Simulation summary

SevenNet-l3i5+D3(BJ) (machine-learned potential) gives Na2H4InO4I (P4/nmm) a V/N of 14.2 A^3/atom.
GGA-PBEsol gives NiRu₇ (#47) a V/N of 13.1 A^3/atom.
SevenNet-0+D3(BJ) (machine-learned potential) gives Ga4Al4Te3SeS4 (P3m1) (-3% uniaxial strain along [11-20]) a V/N of 24.0 A^3/atom.
Experiment gives InP (F-43m) a volume of 25.03 Å³/atom (diffraction). HSE gives ZB indium monophosphide a V/N of 25.7 A^3/atom.
In the lab, ScCl3 (R-3) shows a volume of 26.11 Å³/atom (293 K, diffraction). GGA-PBEsol predicts that ScCl3 (P63/m) has a V/N of 27.2 A^3/atom.
GGA-PBEsol gives Sn₄Au₅AgSb₄ (#2) (under 2 GPa pressure) a V/N of 23.2 A^3/atom.
r²SCAN predicts that tungsten dinitride (WN₂) (#166) has a V/N of 9.8 A^3/atom.
GGA-PBEsol gives Li₂HPS₄ (#1) (-2% uniaxial deformation along [100]) a V/N of 18.0 A^3/atom.
GGA-PBEsol gives Cu₃FeNb₄ (#123) a V/N of 14.3 A^3/atom.
GGA-PBEsol gives RuSr₃O₆ (#12) a V/N of 14.4 A^3/atom.
HSE06+D3 predicts that POCl₃ (#31) (under 3 GPa pressure) has a V/N of 23.0 A^3/atom.
r²SCAN predicts that Ga₂SrAs₂ (#166) has a V/N of 24.5 A^3/atom.
GGA-PBEsol gives In₂Ca₆O (#225) a V/N of 26.6 A^3/atom.
r²SCAN+D3(BJ) gives C₂₀F₁₄N₄ (#2) (under 3 GPa pressure) a V/N of 10.6 A^3/atom.
When RhGe (Pnma) is measured, the volume is 15.01 Å³/atom (diffraction). SevenNet-l3i5 (machine-learned potential) gives RhGe (F-43m) a V/N of 20.1 A^3/atom.
PET-OMat-S (machine-learned potential) gives Ga3BN3P (Cm) (at 6 GPa) a V/N of 11.6 A^3/atom.
MACE-MPA-0 (machine-learned potential) predicts that Fe₂AsCl (#160) has a V/N of 17.2 A^3/atom.
PET-OMat-S (machine-learned potential) gives Hf6CoS2 (P-62m) a V/N of 17.8 A^3/atom.
As measured, unstrained K4CdCl6 (R-3c) has a volume of 28.41 Å³/atom (diffraction). HSE predicts that K4CdCl6 (R-3c) (-3% biaxial strain in the (0001) plane) has a V/N of 28.3 A^3/atom.
r²SCAN gives RbGeO (I4/mmm) a V/N of 26.5 A^3/atom.
Experimentally, unstrained TiS2 (C2/m) has a volume of 39.12 Å³/atom (diffraction). GFN1-xTB (tight binding) gives cubic titanium disulphide (#227) ((110) biaxial strain, ε = -2%) a V/N of 18.3 A^3/atom.
r²SCAN predicts that tungsten(V) oxide (W₂O₅) (#15) ((001) biaxial strain, ε = -2%) has a V/N of 11.5 A^3/atom.
PET-OMAD-S (machine-learned potential) gives Sn4SiCGe4 (P1) (+1% biaxial strain in the (001) plane) a V/N of 24.0 A^3/atom.
r²SCAN predicts that cubic double perovskite PSN has a V/N of 13.5 A^3/atom.
GGA-PBEsol gives Co₂TiTa (#11) a V/N of 13.3 A^3/atom.
Experiment gives unstrained BiAgBa (P63/mmc) a volume of 32.39 Å³/atom (diffraction). MACE-MPA-0 (machine-learned potential) predicts that BiAgBa (#194) ((112̄0) biaxial strain, ε = +1.5%) has a V/N of 34.4 A^3/atom.
GGA-PBEsol gives Cu₃NiMg₂ (#166) a V/N of 13.6 A^3/atom.
SCAN0 predicts that Rh₂ScLuTe₂ (#115) has a V/N of 20.7 A^3/atom.
In experiments on C10H4Br2N4S4 (P21/c) at ambient pressure, the volume is 15.41 Å³/atom (296 K, diffraction). rVV10 gives C₁₀H₄Br₂N₄S₄ (#14) (under 1 GPa pressure) a V/N of 14.1 A^3/atom.
DFT-LDA predicts that CuCo₂Ti₃ (#123) has a V/N of 12.7 A^3/atom.
Experimentally, unstrained Ga2La (P6/mmm) has a volume of 23.71 Å³/atom (diffraction). GGA-PBEsol gives Ga₂La (#191) ((112̄0) biaxial strain, ε = -3.6%) a V/N of 22.0 A^3/atom.
r²SCAN predicts that AuCsSe₂ (#127) (under 0.5 GPa pressure) has a V/N of 32.2 A^3/atom.